DFT results

Task: estimate the HSE06 result for wolframite WNiO4 (+1% biaxial strain in the (001) plane) (remark: not the ground state).
Answer: largest spin moment on one atom 1.761 μB, energy relative to the unstrained cell 1.811 meV/atom and mean in-plane stress, positive in tension 2.749 GPa
Experimentally, WNiO4 (P2/c) has an ordered moment of 2.25 μB (for Ni, by neutron diffraction, on a single crystal).

Q: What does revTPSS give for cubic MoNaCs2F6 in Fm-3m, #225?
A: The largest spin moment on one atom is 2.582 μB.

Q: What does r2SCANh give for triclinic FeInF6 in P-1, #2?
A: The largest spin moment on one atom is 4.358 μB.

Q: What does WC give for trigonal WMnBaO6 in P312, #149 (+1% uniaxial strain along [11-20])?
A: The largest spin moment on one atom is 2.644 μB.

Q: What does HSE06 give for tetragonal V2Sr3O6 in I4/mmm, #139?
A: The largest spin moment on one atom is 1.587 μB.

Task: estimate the PBEsol result for Mn2CoMoO6 in R3 (remark: doubtful).
Answer: largest spin moment on one atom 2.158 μB

Task: estimate the optB88-vdW+SOC result for RbFeIrAs2 in I-4m2.
Answer: largest spin moment on one atom 0.547 μB and largest orbital moment on one atom, in size 0.004 μB

Task: estimate the LAK result for rhombohedral CrF3 in R-3c, #167.
Answer: largest spin moment on one atom 2.840 μB
As measured, it has an ordered moment of 3 μB (rhombohedral VF3 type, for Cr, neutron diffraction).

Task: estimate the PBEsol+SOC result for Ag2FeSnS4 in Fmm2.
Answer: largest spin moment on one atom 3.031 μB and largest orbital moment on one atom, in size 0.030 μB

Task: estimate the PBEsol result for rhombohedral CrRbF6 in R-3, #148 (-3.6% biaxial strain in the (0001) plane).
Answer: largest spin moment on one atom 0.886 μB, energy relative to the unstrained cell 4.098 meV/atom and mean in-plane stress, positive in tension -1.375 GPa

Q: What does r2SCAN+rVV10 give for rhombohedral RuNaF6 in R-3, #148 (+1% biaxial strain in the (0001) plane)?
A: The largest spin moment on one atom is 2.188 μB.

Task: estimate the HISS result for CdMnTe2 in Pmm2 (on the lattice of CdZnTe2).
Answer: largest spin moment on one atom 4.679 μB

Task: estimate the HSE06 result for BaSr2NiO4 in C2/c (at 7.5 GPa).
Answer: largest spin moment on one atom 1.482 μB

Task: estimate the PBEsol result for rhombohedral IrNd6O12 in R-3, #148 (remark: doubtful).
Answer: largest spin moment on one atom 2.628 μB

Q: What does rev-vdW-DF2+U give for rhombohedral CrSbF6 in R-3, #148?
A: The largest spin moment on one atom is 2.890 μB.

Task: estimate the PBEsol result for rhombohedral Ni3PtO6 in R3, #146 (+3% biaxial strain in the (0001) plane).
Answer: largest spin moment on one atom 1.266 μB, energy relative to the unstrained cell 16.68 meV/atom and mean in-plane stress, positive in tension 9.284 GPa